DFT results

According to PBE+D3(BJ), trigonal PbGeAs2 (space group P3m1, trigonal) has a lattice constant a of 3.972 Å, a lattice constant c of 8.715 Å, a density of 5.993 g/cm³ and a mean distance to the nearest neighbour of 2.535 Å. According to PBEsol, CuPt-ordered In0.5Ga0.5Sb (space group R3m, rhombohedral) (remark: without LO-TO splitting) has a highest zone-center phonon frequency of 206 cm-1. At the PBEsol level, cubic lead hafnate (space group Pm-3m, cubic) (started as Pmmm) (remark: doubtful: it includes the strain energy of another functional's geometry) shows a formation energy of -2.75 eV/atom. According to PBEsol, tetragonal Mn3Pt3Fe2 (space group P4mm, tetragonal) (remark: doubtful) has a net magnetic moment of 0.47 μB/atom. According to PBE, ZnSiN2 (space group R3m) (+1% biaxial strain in the (0001) plane) has a volume of 10.9 Å³/atom. According to PBE, TaC (space group Fm-3m) (on the lattice of VC) has a bulk modulus of 759 GPa. In experiments on unstrained TaC (rock salt, Fm-3m), the bulk modulus is 283 GPa (single crystal, from measured single-crystal elastic constants). According to PBE, rhombohedral In6PAs4Sb (space group R3, rhombohedral) (-1% uniaxial strain along [1-100]) has a volume of 29.9 Å³/atom. According to AM05, Hg3ZnCdSeTe4 (space group Cm) (+1.6% biaxial strain in the (010) plane) has a volume of 33.3 Å³/atom. At the PBE+D3(BJ) level, NbWMoS6 (space group Cm) (-3% biaxial strain in the (010) plane) shows a density of states within about 0.2 eV of the Fermi level of 0.332 states/eV per atom, an energy relative to the unstrained cell of 16.52 meV/atom and a mean in-plane stress, positive in tension of -5.181 GPa. According to rev-vdW-DF2, orthorhombic NbBiPb2O6 (space group Pmm2, orthorhombic) (at 6 GPa) has a mean electron effective mass of 0.46 m_e. At the LDA level, trigonal Sn3Zr2S5Se5 (space group P3m1, trigonal) shows a calculated band gap of 0.40 eV. According to MACE-MPA-0+D3(BJ) (machine-learned potential), cubic Sn2LaLiO6 (space group Fm-3m, cubic) has a shear modulus (Hill average) of 84.83 GPa, a Young's modulus (Hill average) of 216.6 GPa, an elastic constant C11 of 310.4 GPa, an elastic constant C12 of 87.00 GPa, an elastic constant C44 of 70.47 GPa and a Poisson's ratio (Hill average) of 0.277. According to BLYP, hexagonal KS (dipotassium disulfide) (space group P6_3/mmc, hexagonal) has a hole mass (harmonic mean over directions) of 1.308 m_e. At the SevenNet-0 (machine-learned potential) level, tetragonal BiCu4Li2AsO8 (space group P4mm, tetragonal) shows a formation energy of -1.08 eV/atom. At the LDA level, trigonal Ga5InP6 (space group P3m1, trigonal) (+3.6% shear strain between [1-100] and [11-20]) shows a calculated smallest direct gap of 0.640 eV. At the PET-OMat-S (machine-learned potential) level, fcc scandium shows a shear modulus (Hill average) of 20.47 GPa, a Young's modulus (Hill average) of 53.91 GPa, an elastic constant C11 of 63.30 GPa, an elastic constant C12 of 41.99 GPa and an elastic constant C44 of 31.63 GPa. In the lab, Sc (P63/mmc) shows a shear modulus of 29.1 GPa (CRC handbook value). In the lab, Sc (hexagonal, P63/mmc) shows a Young's modulus of 74.4 GPa.